formula, symmetry, system, experiment, method, remark, result
HfSiC2, P3m1, +3% biaxial strain in the (0001) plane, -, DFT (PBE), doubtful, mean electron effective mass 0.63 electron masses
LaPt2Si, R-3m, "+2% uniaxial strain along [11-20], other dimensions held", -, PET-MAD-S 1.6 (machine-learned potential), -, "energy relative to the unstrained cell 5.332 meV/atom; uniaxial stress, positive in tension 4.128 GPa"
polar orthorhombic HfO2, Pca21, -, "HfO2 (monoclinic, P21/c): smallest direct gap 5.61 eV (powder, 300 K, diffuse reflectance)", GW (G₀W₀@PBE), -, calculated smallest direct gap 6.320 eV
Zr3VB4 (zirconium vanadium boride), Pm, lattice parameters set to Ti3VB4 values, -, DFT (PBE), -, mean distance to the nearest neighbour 2.033 Å; mean distance from the Zr site to its 7 nearest neighbours 2.387 Å
ordered InTe0.6S0.4, I4/mmm, -, -, DFT (PBE), -, density of states within about 0.2 eV of the Fermi level 0.397 states/eV per atom
Ru2GeSi, P21, +3% uniaxial strain along [100], -, DFT (PBEsol), -, longest distance from Ge to its first shell of neighbours 3.016 Å; mean transverse strain -1.025 %
TlBiMo2O6 (thallium bismuth molybdenum oxide), Pmm2, -1.5% (100) biaxial strain, -, r²SCAN+rVV10, -, lattice constant a 4.196 Å; lattice constant b 7.930 Å; lattice constant c 3.850 Å; density 9.090 g/cm³; mean distance to the nearest neighbour 2.088 Å; shortest distance from O to its first shell of neighbours 1.900 Å
nickeline (NiAs), P63/mmc, at 10 GPa, -, DFT (PBEsol), -, change in volume -5.562 %
Mn2Ge2Se3Te, Pm, -1.6% uniaxial strain along [100], -, rev-vdW-DF2, -, longest distance from Se to its first shell of neighbours 3.036 Å; mean transverse strain 0.401 %
LiCuIn2Se4 (lithium copper indium selenide), I-4, -, -, DFT (r2SCAN), -, formation energy -0.8 eV per atom
TiS2 (titanium sulfide), P-3m1, +0.5% (0001) biaxial strain, -, PBE+D3(BJ), -, "mean Fermi velocity 3.235 10⁵ m/s; energy relative to the unstrained cell 0.315 meV/atom; mean in-plane stress, positive in tension 0.846 GPa"
SiI3, C2/m, -, "SiI3 (R-3): volume 40.90 Å³/atom (173 K, diffraction)", r²SCAN+D3(BJ), -, volume 42 Å³ per atom
Pb2SnTiO6 (lead tin titanium oxide), Fm-3m, -, -, DFT (PBE), doubtful: the cell is unstable against strain in DFT, longitudinal speed of sound in a polycrystal 4.971 km/s; transverse speed of sound in a polycrystal 2.119 km/s; elastic Debye temperature 301.2 K
Na3NbO8 (sodium niobium oxide), I-42m, -, -, DFT (PBEsol), -, volume 12 Å³ per atom
rock salt TlI, -, -, TlI (Cmcm): band gap 2.8 eV, revPBE, -, calculated band gap 2.6 eV
PbZnSSe, P3m1, -, -, DFT (PBE), doubtful, mean electronic relative permittivity 7.256; long-wavelength refractive index (mean over directions) 2.694
Ga2Cu, P4/mmm, on the lattice of Al2Cu, -, PET-OMat-S (machine-learned potential), without LO-TO splitting, highest zone-center phonon frequency 247 cm⁻¹
Ga5AlAs6 (gallium aluminum arsenide), P31m, -, -, PET-OMat-S (machine-learned potential), -, volume 24 Å³ per atom
NiAs-type PtBi, P63/mmc, -, "Debye temperature 158 K (from the low-temperature heat capacity, on a single crystal)", optB88-vdW, -, elastic constant C33 181.5 GPa; elastic constant C44 29.65 GPa; Poisson's ratio (Hill average) 0.370; longitudinal speed of sound in a polycrystal 3.154 km/s; transverse speed of sound in a polycrystal 1.435 km/s; elastic Debye temperature 165.8 K
Ge5Si, Imm2, +0.5% (001) biaxial strain, -, GFN1-xTB (tight binding), without LO-TO splitting, highest zone-center phonon frequency 308 cm⁻¹
CuGaAsBr, I212121, -, -, hybrid DFT (HSE06), -, calculated smallest direct gap 1.166 eV
L21 Ru2FeSn, -, -, -, DFT (PBEsol), -, bulk modulus 224 GPa
PtPdGeSi, P21/m, -0.5% (100) biaxial strain, -, DFT (r2SCAN), -, longest distance from Si to its first shell of neighbours 2.585 Å; strain normal to the (100) plane 0.502 %
wurtzite Si0.5Ge0.5, P63mc, under 4 GPa, -, DFT (r2SCAN), -, calculated smallest direct gap 0.927 eV
alpha-quartz SiO2, P3221, +2.4% biaxial strain in the (0001) plane, "unstrained SiO2 (quartz, P3121): static permittivity 4.5 (approximate)", DFT (PBEsol), -, static dielectric constant 5
GaAlO3, R3c, -, "GaAlO3 (alloy, R-3c): band gap 6.45 eV (film, XPS energy-loss onset)", GLLB-SC, -, calculated smallest direct gap 6.119 eV
LuZn3PAs2, P-6m2, uniaxial strain ∥ [0001]: +0.5%, -, DFT (LDA), -, mean electron effective mass 0.09 electron masses
CdI2 (cadmium iodide), -, two-dimensional (2D) nanosheet, -, vdW-DF2, without LO-TO splitting, highest zone-center phonon frequency 137 cm⁻¹
Ag2CuSn intermetallic, P-6m2, -, -, DFT (r2SCAN), -, volume 18 Å³ per atom
Hf3CoRu2B3 (hafnium cobalt ruthenium boride), Amm2, +1% (100) biaxial strain, -, DFT (PBE), "doubtful: the average over energy may be far from the value at the Fermi level itself, and can even change the other way", density of states within about 0.2 eV of the Fermi level 0.237 states/eV per atom
GeSi8C, Imm2, shear strain of +1.12% between the [010] and [100] directions, -, DFT (PBE), -, mean distance to the nearest neighbour 2.265 Å; shortest distance from C to its first shell of neighbours 2.102 Å; longest distance from C to its first shell of neighbours 2.106 Å
ordered Ge0.25Si0.75, P-4m2, +1% (100) biaxial strain, -, GFN1-xTB (tight binding), doubtful: the gap is so narrow that the bands may be crossed or inverted, calculated band gap 0.1 eV